DFT results

r²SCAN run on tetragonal AsCu₂Hf₂PSi₂ (P4mm, #99) finished: electrical resistivity at 300 K = 15.7 uOhm cm
r²SCAN run on AlB2-type ZrB2 (P6/mmm) finished: a-axis length = 3.167 Å, c = 3.553 Å, volumetric mass density = 6.073 g/cm³, average nearest-neighbor distance ⟨dNN⟩ = 2.069 Å, shortest Zr–neighbor distance in the first coordination shell = 2.549 Å, longest Zr–X distance (X = first-shell neighbor) = 2.549 Å; vs lab value: a = 3.169, c = 3.532 Å (C32), density 6.09 g/cm³ (X-ray density)
r²SCAN+SOC run on Nb3Sb (Pm-3n), +2.4% biaxial strain in the (110) plane, other dimensions held finished: DOS within ~0.2 eV of EF = 0.543 states/eV per atom, energy relative to the unstrained structure = 25.22 meV/atom, mean in-plane stress (negative in compression) = 8.662 GPa
PET-OMat-S (machine-learned potential) run on Y5InN6 (P2/m), +2.4% biaxial strain in the (010) plane (remark: without LO-TO splitting) finished: highest-frequency Γ mode without LO–TO splitting = 531 cm^-1
r²SCAN run on monoclinic FKO₂Se (P2₁/m, #11), uniaxially strained by +0.8% along [100] finished: energy relative to the unstrained structure = 0.148 meV/atom, σ (uniaxial, tension positive) = 0.320 GPa
GGA-PBEsol run on MgScPtAg (F-43m) finished: mean atomic volume = 17.2 A^3/atom
SCAN+rVV10 run on CsPbO6I (P312), at 5 GPa finished: calculated lowest direct bandgap = 2.235 eV
revPBE0 run on tetragonal As₅BGa₄ (I4̄m2, #119) finished: calculated lowest direct bandgap = 1.864 eV
r²SCAN run on tetragonal Hf₄RhZn (P4/mmm, #123), biaxially strained by +1% in the (001) plane finished: a-axis length = 3.283 Å, c = 10.69 Å, volumetric mass density = 12.71 g/cm³, average nearest-neighbor distance ⟨dNN⟩ = 2.863 Å, shortest Hf–neighbor distance in the first coordination shell = 2.832 Å, longest Hf–X distance (X = first-shell neighbor) = 3.619 Å
LAK run on cubic GeSe finished: formation enthalpy = -0.02 eV/atom; vs lab value: GeSe (Pnma): formation enthalpy -50.3 kJ/mol (298.15 K, fluorine combustion calorimetry)
r²SCAN+rVV10 run on monoclinic Cl₄In₂KTl (P2/m, #10) finished: formation enthalpy = -1.32 eV/atom
r²SCAN+D3(BJ) run on rhombohedral Ag₂Cl₆Zr (R3̄, #148) finished: a-axis length = 6.587 Å, c = 17.49 Å, volumetric mass density = 3.939 g/cm³, average nearest-neighbor distance ⟨dNN⟩ = 2.502 Å, shortest Zr–neighbor distance in the first coordination shell = 2.475 Å, longest Zr–X distance (X = first-shell neighbor) = 2.475 Å
GGA-PBEsol run on monoclinic CVZr (P2₁/m, #11), cell parameters taken from NbVC finished: DOS within ~0.2 eV of EF = 0.763 states/eV per atom, ħω_p (directional average) = 3.856 eV, bulk resistivity × MFP, directional mean = 10.84 10⁻¹⁶ Ω m²
r²SCAN run on tetragonal AlNb₂Sb₃ (P4̄m2, #115) finished: a-axis length = 3.834 Å, c = 8.363 Å, volumetric mass density = 7.808 g/cm³, average nearest-neighbor distance ⟨dNN⟩ = 2.835 Å
vdW-DF2 run on hexagonal AlGaS₂ (P6̄m2, #187) finished: reciprocal of the direction-averaged inverse hole effective mass = 0.507 m0
r²SCAN+rVV10 run on rhombohedral F₆NiSn (R3̄, #148), P = 5 GPa finished: mean atomic volume = 11.3 A^3/atom; vs lab value: F6NiSn (R-3) at ambient pressure: volume 13.18 Å³/atom (diffraction)
PBEsol+D3 run on tetragonal GaLi₂Te₄Tl (I4̄, #82), uniaxially strained by +1% along [001] finished: mean atomic volume = 30.5 A^3/atom
HSE run on orthorhombic GeLa₄Pt₂Si₅ (Fmm2, #42) finished: calculated band gap = 0.00 eV
PET-OMat-S (machine-learned potential) run on monoclinic Cd₃HgSSe₂Te (Cm, #8) finished: arithmetic mean of the Voigt and Reuss shear moduli = 14.24 GPa, VRH-averaged elastic modulus E = 38.47 GPa, largest normal-mode wavenumber at the simulation cell's Brillouin-zone center = 243.5 cm^-1, formation energy referenced to the I4̄2m phases of Cd₄SSe₂Te and Hg₄SSe₂Te = 3.035 meV/atom, νH = 0.351, longitudinal sound velocity vl (polycrystalline) = 3.266 km s⁻¹
HSE run on trigonal Al₂Rh₂Sn (P3̄m1, #164) finished: elastic tensor component C33 = 263.8 GPa, elastic tensor component C44 = 53.54 GPa, νH = 0.319, longitudinal sound velocity vl (polycrystalline) = 5.728 km s⁻¹, polycrystalline shear wave velocity = 2.955 km s⁻¹, θD from the mean sound velocity = 386.2 K
BEEF-vdW run on orthorhombic AsGa₂InN₂ (Imm2, #44) finished: DOS within ~0.4 eV of EF = 0.158 states/eV per atom
TM run on hexagonal B₆GaHf₂ (P6/mmm, #191) finished: DOS within ~0.2 eV of EF = 0.184 states/eV per atom
PBEsol+D3(BJ) run on SnSe2 (P63/mmc) finished: DOS within ~0.2 eV of EF = 0.390 states/eV per atom, ΔE vs. 1T structure = 175.3 meV/atom
r²SCAN run on orthorhombic Al₅Re (Amm2, #38) finished: DOS within ~0.4 eV of EF = 0.198 states/eV per atom, largest normal-mode wavenumber at the simulation cell's Brillouin-zone center = 443.9 cm^-1